Computed values

When MnCoAs₄ (P2/m, no. 10) is calculated with SevenNet-0 (machine-learned potential), the bulk elastic modulus is 138 GPa.

When Pb₂CGe (R3m, no. 160) is calculated with rSCAN, the density of states N(E) averaged over approximately EF ± 0.2 eV is 0.254 states/eV per atom and the Fermi-surface average of vF is 5.674 10⁵ m/s.

We ran PBEsol on Y₂Sc₃N₅ (R-3m, no. 166) (-3% uniaxial strain along [0001]) and found that its average volume per atom is 12.2 Å3/atom.

We ran PBE on Ni2CuSb (Fm-3m) and found that its C44 is 76.33 GPa and its Poisson's ratio (Hill) is 0.417.

When Cu2NiSnSe4 (I-4) (+1.5% biaxial strain in the (110) plane, other dimensions held) is calculated with PBE, the density of states N(E) averaged over approximately EF ± 0.2 eV is 0.749 states/eV per atom.

We ran LDA on rock-salt yttrium(III) nitride (Fm-3m, no. 225) and found that its average volume per atom is 14.0 Å3/atom. In the lab, it shows a volume of 14.65 Å³/atom (diffraction).

When CrNbF6 (I4/mmm) (+1.5% biaxial strain in the (001) plane) is calculated with MACE-MPA-0+D3(BJ) (machine-learned potential), the strain energy per atom is 5.482 meV atom⁻¹ and the average in-plane normal stress (+ tensile, − compressive) is 3.112 GPa.

When In₄Ga₄P₅As₃ (Cm, no. 8) (-0.8% uniaxial strain along [010]) is calculated with PBE+D3(BJ), the electron effective mass m* is 0.05 m₀.

When WMoTe₄ (P-6m2, no. 187) is calculated with PET-MAD-S 1.6+D3(BJ) (machine-learned potential), the average volume per atom is 25.7 Å3/atom.

When fcc titanium is calculated with PET-OMat-S (machine-learned potential), the average volume per atom is 17.2 Å3/atom. When Ti (P63/mmc) is measured, the volume is 17.66 Å³/atom (diffraction).

When CuAl₃ (P4/mmm, no. 123) is calculated with r2SCAN+D4, the density of states N(E) averaged over approximately EF ± 0.2 eV is 0.282 states/eV per atom, the Fermi-surface average of vF is 10.58 10⁵ m/s and the energy per atom referenced to the C2/m structure is -46.45 meV atom⁻¹.

We ran r2SCAN on VNbO₄ (P2₁, no. 4) (no spin) (remark: doubtful: it includes the strain energy of another functional's geometry) and found that its total energy referenced to the ferromagnetically initialised calculation is 825.0 meV per V atom.